Simulation summary

When 2H delafossite InCuO2 is calculated with DFT-PBEsol, the a is 3.300 Å, the length of lattice vector c is 11.58 Å, the density ρ is 6.399 g/cm^3 and the average distance from each atom to its closest neighbor is 1.922 Å.
We ran DFT-PBEsol on MgHgSe2 (P3m1) (-0.75% uniaxial strain along [1-100]) (remark: without LO-TO splitting) and found that its ω_max(Γ) is 271 cm-1.
When MnFe2Pd4Co5 (Pmm2) is calculated with DFT-PBEsol, the density ρ is 9.985 g/cm^3, the average distance from each atom to its closest neighbor is 2.514 Å, the a is 3.706 Å, the b-axis length is 3.715 Å, the length of lattice vector c is 10.71 Å and the mean distance d_avg of the 12 nearest atoms from the Co site is 2.554 Å.
We ran DFT-PBEsol on alpha-MnTe (P63/mmc) and found that its ⟨vF⟩ is 3.306 10⁵ m/s and its maximum local spin moment is 3.751 Bohr magnetons. When it is measured, the ordered moment is 5 μB (NiAs type, for Mn).
When an ultrathin sheet of ZrSe2 is calculated with DFT-r2SCAN, the ionization potential is 6.01 eV.
We ran DFT-HSE06 on monoclinic HfGeSiO6 (No. 3) and found that its theoretical E_gap is 6.25 eV.
We ran DFT-r2SCAN on AgSn3 (Cmmm) and found that its DOS within ~0.2 eV of EF is 0.411 states/eV per atom and its ⟨vF⟩ is 9.248 10⁵ m/s.
We ran r2SCAN+rVV10 on Lu2Mn2O7 (Fd-3m) (remark: doubtful: it includes the strain energy of another functional's geometry) and found that its formation energy is -3.02 eV/atom.
We ran DFT-PBE on hexagonal FeMnAs (No. 189) (+0.75% (10-10) biaxial strain) (remark: doubtful: the result may have an error that comes from the set-up or the analysis) and found that its average distance from each atom to its closest neighbor is 2.429 Å.
When hexagonal ordered CaS0.5Se0.5 (No. 187) is calculated with PBEsol+D3(BJ), the average volume per atom is 28.1 Å³/atom.
When In2PAs (F-43m) (-0.8% biaxial strain in the (001) plane) is calculated with PET-OMat-S+D3(BJ) (machine-learned potential), the average volume per atom is 26.8 Å³/atom.
When trigonal ZnHgSTe (No. 156) (under an applied pressure of 4.5 GPa) is calculated with vdW-DF, the theoretical E_gap is 0.00 eV.
We ran PBE+D3(BJ) on WMoS2Te2 (P-6m2) and found that its average volume per atom is 20.5 Å³/atom.
When MoGeSi (I4mm) (+2% biaxial strain in the (001) plane) is calculated with DFT-PBEsol, the a is 3.311 Å, the length of lattice vector c is 7.950 Å, the density ρ is 7.496 g/cm^3, the average distance from each atom to its closest neighbor is 2.613 Å, the shortest Si–X distance (X in the first shell) is 2.596 Å and the longest center-to-vertex distance in the Si coordination polyhedron is 2.717 Å.
When Ga2MoO6 (P42/mnm) is calculated with DFT-r2SCAN, the formation energy is -2.01 eV/atom.
We ran MS2 on hexagonal CuTe (No. 194) (remark: doubtful: it includes the strain energy of another functional's geometry) and found that its formation energy is -0.02 eV/atom. Experiment gives CuTe (Pmmn) a formation enthalpy of -23.19 kJ/mol (powder, 298 K, high-speed emf).